Simulation summary

As measured, CuGaI4 (I-4) has a volume of 35.91 Å³/atom (diffraction). At the r2SCAN+rVV10 level, CuGaI₄ (space group #112) shows a volume of 35.1 Å³ per atom. According to r2SCAN+rVV10, KAcSn₂O₆ (space group #121) has a magnetic moment of 0.00 μB per atom. Measurements on MgP4 (CdP4 type, P21/c) find a density of 2.56 g/cm³ (powder, directly measured density). At the r2SCAN level, MgP4 (space group P21/c) shows a density of 2.50 g/cm³, an energy above competing phases of -109 meV/atom and a cohesive energy of 3.45 eV/atom. According to PBE, NaCa₃Ag₂As₃ (space group #38) has a magnetic moment of 0.00 μB per atom. Measurements on AgAlTe2 (I-42d) find a band gap of 2.27 eV (300 K, room-temperature measurement quoted from Tell et al.). At the HSE06 level, AgAlTe₂ (space group #92) shows a calculated least direct gap of 2.04 eV. According to PBE, RbGd₂CuS₄ (space group #63) has a largest atomic moment of 6.86 μB, a magnetisation of 0.00 T and a lead of parallel spins over the best other order of -8 meV per magnetic atom. According to PBE, CeLuIr4Si4 (space group P4/mmm) has a magnetic moment of 0.00 μB per atom. At the r2SCAN+rVV10 level, Tl2O2F (space group C2/m) shows a magnetic moment of 0.00 μB per atom. At the r2SCAN level, PdI₂Br (space group #5) shows a magnetic moment of 0.00 μB per atom. According to r2SCAN, MgB₄C₂N₂ (space group #26) has a volume of 9.8 Å³ per atom. At the PBE level, BaTaIr₅B₂ (space group #123) shows a volume of 16.7 Å³ per atom. According to PBE, UPtAu₄ (space group #216) has a density of 17.54 g/cm³, an energy above competing phases of 221 meV/atom, a cohesive energy of 4.05 eV/atom and a states at Fermi level of 2.10 per eV per atom.